| Compound | Symmetry | Case | Theory | Remark | Result | experiment |
|---|---|---|---|---|---|---|
| trigonal ReW3S6Se2 | P3m1, trigonal | - | DFT-PBE | - | total magnetic moment per atom 0.04 Bohr magnetons per atom | - |
| SbNbO4 | P21/c | started as P-1 | DFT-PBEsol | - | atomic volume 13.6 Å³/atom | SbNbO4 (Pna21): volume = 13.47 Å³/atom (diffraction) |
| orthorhombic Hf2LaNaO6 | Amm2, orthorhombic | - | HSE06@PBE | - | theoretical energy gap 5.63 eV | - |
| monoclinic NbTaO5 | P21/m, monoclinic | - | PBE0@PBE | - | theoretical energy gap 4.73 eV | - |
| MgCo2 | P63/mmc | no spin | DFT (LDA) | - | theoretical energy gap 0.00 eV | - |
| cubic CaSi2 | Fm-3m, cubic | - | TPSS | doubtful: it includes the strain energy of another functional's geometry | relative total energy (R-3m phase taken as zero) 872.1 meV/atom | - |
| B2 AlSc | - | (001) biaxial strain, ε = -1.2% | revPBE | - | density of states N(E) averaged over approximately EF ± 0.2 eV 0.400 states/eV per atom; Fermi velocity averaged over the Fermi surface 4.500 10⁵ m/s | - |
| rhombohedral GeSiCSn | R3m, rhombohedral | (0001) biaxial strain, ε = -3% | DFT-PBE | - | strain component in the direction normal to (0001) 1.101 % | - |
| orthorhombic Sn2Cs2Br3I3 | Pmmm, orthorhombic | - | HSE06@PBE | - | theoretical minimum direct energy gap 0.921 eV | Sn2Cs2Br3I3 (alloy, Pm-3m): band gap = 1.56 eV (diffuse reflectance) |
| LiAsSe2 | P4/mmm | - | DFT (r2SCAN) | - | atomic volume 19.6 Å³/atom | LiAsSe2 (Cc): volume = 21.74 Å³/atom (100 K, diffraction) |
| cubic In4CdMgSe8 | F-43m, cubic | - | DFT-PBE | - | theoretical energy gap 0.33 eV | - |
| rhombohedral AuNi4Mn2Si | R-3m, rhombohedral | - | MS2 | - | total magnetic moment per atom 1.15 Bohr magnetons per atom | - |